Calculated properties

DFT-PBEsol predicts that Fe$_3$CoPdIr intermetallic (P3m1, no. 156) (remark: doubtful) has a MCA energy (positive for easy-axis anisotropy) of -0.289 meV per atom and a volumetric magnetocrystalline anisotropy K$_{mc}$ (positive for easy axis, negative for easy plane) of -3.718 MJ/m³.
optB88-vdW gives SrAgAl$_3$Ga$_3$ intermetallic (P4mm, no. 99) (-1.5% biaxial strain in the (100) plane) a density of electronic states g(E) within roughly 0.2 eV on either side of the Fermi level of 0.243 states/eV per atom.
r²SCAN0+SOC predicts that NaTaF6 (P42/mcm) has a volume of 13.5 Å³ per atom.
DFT-r2SCAN predicts that the yttrium gold silicide YAuSi (P6$_3$/mmc, no. 194) (on the lattice of YCuSi) has a density of electronic states g(E) within roughly 0.2 eV on either side of the Fermi level of 0.390 states/eV per atom, a Voigt–Reuss–Hill shear modulus of 69.69 GPa, an isotropic Young's modulus in the Voigt–Reuss–Hill (VRH) scheme of 183.2 GPa, an elastic stiffness coefficient c$_{11}$ of 320.4 GPa, an elastic stiffness coefficient c$_{12}$ of 156.6 GPa and an elastic stiffness coefficient c$_{13}$ of 124.4 GPa.
DFT (LDA) predicts that C3S8 (P-1) has a theoretical electronic band gap of 1.03 eV.
HSE12+SOC gives MgCa intermetallic (Pm$\bar{3}$m, no. 221) a density of electronic states g(E) within roughly 0.2 eV on either side of the Fermi level of 0.600 states/eV per atom, a Voigt–Reuss–Hill shear modulus of 15.26 GPa, an isotropic Young's modulus in the Voigt–Reuss–Hill (VRH) scheme of 38.23 GPa, an elastic stiffness coefficient c$_{11}$ of 33.92 GPa, an elastic stiffness coefficient c$_{12}$ of 21.70 GPa and an elastic stiffness coefficient c$_{44}$ of 27.66 GPa.
optB86b-vdW gives Ag$_2$CoAu$_9$ intermetallic (C2/m, no. 12) a magnetic moment of 0.15 Bohr magnetons per atom.
DFT-r2SCAN gives μ-Nb$_6$Co$_7$ a magnetic moment of 0.80 Bohr magnetons per atom.
DFT-r2SCAN gives K$_3$BiAs$_6$Se$_{12}$ (P$\bar{3}$, no. 147) a length of lattice vector a of 9.842 Å, a c of 7.874 Å, a calculated density of 4.332 g cm⁻³, an average nearest-neighbor distance ⟨d$_{NN}$⟩ of 2.559 Å, a shortest K nearest-neighbour distance of 3.306 Å and a longest K bond length in the first coordination shell of 4.154 Å. As measured, it has a = 9.748, c = 7.652 Å (single crystal).
DFT-r2SCAN predicts that Ca$_2$Pd$_6$Ga intermetallic (C2/m, no. 12) (-1% uniaxial strain along [100]) has a volume of 18.0 Å³ per atom.
OFR2 predicts that NbMoTe4 (Amm2) has a theoretical electronic band gap of 0.00 eV.
DFT-r2SCAN gives BaPb$_3$ intermetallic (R$\bar{3}$m, no. 166) (+1.6% biaxial strain in the (0001) plane) an out-of-plane strain normal to (0001) of -0.913 %.
DFT-r2SCAN gives Ge$_2$Si$_{11}$C (Imm2, no. 44) a length of lattice vector a of 3.755 Å, a lattice constant b of 3.759 Å, a c of 37.35 Å, a calculated density of 2.937 g cm⁻³, an average nearest-neighbor distance ⟨d$_{NN}$⟩ of 2.287 Å and a shortest C nearest-neighbour distance of 2.113 Å.
DFT-HSE06 predicts that the strontium copper hafnium selenide Sr$_2$Cu$_2$HfSe$_5$ (C2/m, no. 12) has a theoretical electronic band gap of 0.82 eV.
AM05 predicts that Pd3Se (Cmcm) (remark: doubtful: it includes the strain energy of another functional's geometry) has a formation energy of -0.18 eV per atom.
HSE03 gives Ba2GeS3 (C2/c) a theoretical electronic band gap of 2.69 eV.